First-principles data

crystal, space group, system, method, result, experimental value
monoclinic Ge2Cl3F, "Cm, no. 8", -, r2SCAN+rVV10 with independent particles and HSE06's gap, high-frequency dielectric constant ε_∞ in the independent-particle approximation 4.33; spread of the absorption onset energy E_onset between polarisations 1.84 eV; theoretical maximum solar cell efficiency for a film 500 nm thick 14.5 %; linear absorption coefficient at a wavelength of 589 nm 0.00 per μm, -
monoclinic NbMoSe4, "Pm, no. 6", -, rev-vdW-DF2, volumetric mass density 6.70 g cm⁻³; energy relative to the most stable decomposition products 8 meV/atom; DOS at E_F 0.56 per eV per atom, -
phenakite (Be2SiO4), -, -, HSE06, calculated minimum direct band gap 7.98 eV, "band gap 8.5 eV (single crystal, 300 K, estimate from VUV reflection and luminescence excitation spectra)"
Bi2NiFeO6, R3, -, r2SCAN+U, ΔE_f -1.3 eV per atom, -
AuSnAs, P213, -, r2SCAN+rVV10, atomic volume 22 Å³/atom, -
Co3OsSb12, R-3, -, r2SCAN, atomic volume 24 Å³/atom, -
tetragonal LaAuBi2, "P4/nmm, no. 129", -, PBE, total magnetic moment per atom 0.0 μB per atom, -
cubic LuPtPb, "F-43m, no. 216", -, r2SCAN, atomic volume 24 Å³/atom, -
tetragonal YZn12, "I4/mmm, no. 139", -, PBE, "spin polarization P of the electric current (P < 0 for minority spin) 0.0 %; plasma frequency anisotropy (ω_p,max − ω_p,min) 1.74 eV", -
hexagonal Ti3Nb2BP3, "P63/mcm, no. 193", -, "a learned potential, Reuss's bound at 300 K, on a structure that the potential relaxed and DFT didn't", "K_R (300 K, MLIP) 184.4 GPa", -
triclinic ordered RbIn0.5Al0.5F3, "P-1, no. 2", -, r2SCAN+rVV10, atomic volume 17 Å³/atom, -
orthorhombic Bi2O2S, "Pnnm, no. 58", -, DD-RSH-CAM with spin-orbit coupling, calculated band gap E_g 1.3 eV, -
orthorhombic TiPN3, "Pmc21, no. 26", -, "r2SCAN, of the electrons alone, at long wavelengths", refractive index (RI) 2.639; birefringence Δn 0.473, -
rhombohedral AgCdBr3, "R3c, no. 161", -, PBEsol, calculated minimum direct band gap 0.70 eV, -
tetragonal La2CdH2, "I4/mmm, no. 139", "wavelength: 633, thickness: 10", "r2SCAN, for the best-conducting or the mean polarisation", lowest plasmon energy for the most conductive or the average polarisation 1.01 eV, -
LiAuSn, P63/mmc, -, PBEsol, intrinsic resistivity at 300 K 17 μΩ-cm, -
trigonal CuZnAl, "P-3m1, no. 164", -, r2SCAN, atomic volume 13 Å³/atom, -
hexagonal NaGaOSe, "P63/m, no. 176", -, HSE06, calculated band gap E_g 3.6 eV, -
trigonal YCuTe2, "P3m1, no. 156", -, r2SCAN, electronic contribution to the dielectric constant 10.78, -
tetragonal ZrVSb, "I4/mmm, no. 139", -, r2SCAN, volumetric mass density 7.49 g cm⁻³; cohesive energy (E_coh) 4.84 eV per atom; DOS at E_F 0.57 per eV per atom, -
orthorhombic Li2TiO3, "Pmmn, no. 59", -, r2SCAN, atomic volume 9 Å³/atom, Li2TiO3 (C2/c): volume 8.86 Å³/atom (diffraction)
tetragonal Ba5Mg30P7, "P4/mmm, no. 123", -, "the learned potential PET-MAD, at its own relaxed structure and not DFT's", volume V after geometry optimisation with a machine-learned force field 24.42 Å³/atom; ML-potential energy of formation for structures optimised with the same potential -0.443 eV per atom; machine-learned force field energy above the hull of competing phases at MLFF-optimised geometries 61 meV/atom, -
orthorhombic NaZnInCl4, "Pnma, no. 62", -, r2SCAN+rVV10, volumetric mass density 3.17 g cm⁻³; energy relative to the most stable decomposition products 37 meV/atom; cohesive energy (E_coh) 3.01 eV per atom, -
rhombohedral K2Zn(CO3)2, "R-3m, no. 166", -, r2SCAN, volumetric mass density 3.31 g cm⁻³; energy relative to the most stable decomposition products 11 meV/atom; cohesive energy (E_coh) 4.97 eV per atom, -